Calculated properties

Calculations on ordered In0.5Ga0.5Se in R3m (+2.4% [11-20] uniaxial strain) with SevenNet-l3i5+D3(BJ) (machine-learned potential) yield a volume of 27.1 Å³/atom.
Calculations on Hg2Zn2S3Se in P3m1 with LDA yield a volume of 22.3 Å³/atom.
Calculations on SnZnTe2 in R-3m with MACE-MPA-0 (machine-learned potential) yield a volume of 28.0 Å³/atom.
Calculations on Pb3ZrO5 in I4/mcm with LDA yield a volume of 15.5 Å³/atom.
Calculations on TiVSi4 in Amm2 (under biaxial strain of +2.4% in the (001) plane) with PBEsol yield a volume of 13.7 Å³/atom.
With PBEsol, we obtain for Al2PAs in P-4m2 a volume of 21.7 Å³/atom.
With PBE, we obtain for tungsten(VI) oxide in Pm-3m a volume of 14.1 Å³/atom. Experiment gives WO3 (P21/c) a volume of 13.22 Å³/atom (diffraction).
Calculations on MgZnIn4O8 in F-43m (-2% biaxial strain in the (001) plane) with PBE yield a volume of 13.0 Å³/atom.
Calculations on NbPbS2 in P63/mmc with LDA yield a volume of 20.9 Å³/atom.
With vdW-DF-cx, we obtain for PtReS4 in P2/m a volume of 17.5 Å³/atom.
With PBEsol, we obtain for Mg2SiMoO7 in Cm a volume of 12.0 Å³/atom.
Calculations on ordered Sn0.5Si0.5O2 in F-43m (at 5 GPa) with PBE+SOC yield a volume of 21.8 Å³/atom.
With r2SCAN, we obtain for La2ScAlO6 in P4/mmm (at 7.5 GPa) a volume of 11.7 Å³/atom.
Calculations on cesium thallium trichloride in Fm-3m with PBEsol yield a volume of 33.4 Å³/atom.
Calculations on BaYCuCoO5 in P4mm with CHGNet 0.3.0 (machine-learned potential) yield a volume of 13.2 Å³/atom.
With PBE, we obtain for HfNbC2 in P4/mmm (under biaxial strain of -0.8% in the (100) plane) a volume of 11.7 Å³/atom.
With PBE, we obtain for ordered Cd0.5Zn0.5O in P3m1 a volume of 14.6 Å³/atom.
Calculations on MnPbS2 in C2/m with PBE yield a volume of 21.7 Å³/atom.
Calculations on wurtzite gallium antimonide in P63mc (at 2 GPa) with PET-OMAD-S (machine-learned potential) yield a volume of 27.4 Å³/atom.
Calculations on MgCdGa4O8 in F-43m (under biaxial strain of -2% in the (001) plane) with PBE yield a volume of 11.3 Å³/atom.
Calculations on GaAl2As3 in I-4m2 with PBEsol yield a volume of 22.9 Å³/atom.
With MACE-MPA-0 (machine-learned potential), we obtain for Ba2SnTiO6 in Pmm2 a volume of 14.0 Å³/atom.
With MACE-MPA-0 (machine-learned potential), we obtain for Ir2Cu3Al3 in P-6m2 (at 2 GPa) a volume of 14.6 Å³/atom.
Calculations on manganese(II) telluride in P63/mmc (under biaxial strain of +1.5% in the (11-20) plane) with PBEsol yield a volume of 21.9 Å³/atom. Measurements on unstrained MnTe (P63/mmc) find a volume of 25.25 Å³/atom (diffraction).